DFT results

PET-OMat-S (machine-learned potential) run on Ti4MnSe8 (space group R-3m) finished: elastic stiffness constant C44 = 19.13 GPa, Poisson's ratio (Voigt–Reuss–Hill average) = 0.243, longitudinal wave speed cL in a polycrystal = 3.842 km/s, vt (polycrystal) = 2.239 km/s, Debye characteristic temperature from elastic data = 264.1 K
PET-OMat-S (machine-learned potential) run on tetragonal Pt5Ni4Ti (space group P4/mmm, tetragonal) finished: B0 = 204 GPa
r²SCAN run on VLuO3 perovskite, at 5 GPa finished: largest local spin magnetic moment μ_spin = 1.836 Bohr magnetons [measured: VLuO3 (Pnma) at ambient pressure: ordered moment 1.2 μB (single crystal, for V, single-crystal neutron diffraction and spherical neutron polarimetry)]
MACE-MPA-0 (machine-learned potential) run on cubic HfCu (space group Pm-3m, cubic) finished: B0 = 121 GPa